Simulation summary

wurtzite indium(III) antimonide, sheared by +1.5% between the [0001] and [1-100] axes by PBEsol+D3(BJ) (remark: without LO-TO splitting) => highest zone-center phonon 183 cm⁻¹; vs expt.: unstrained InSb (F-43m): highest zone-centre phonon = 184.8 cm⁻¹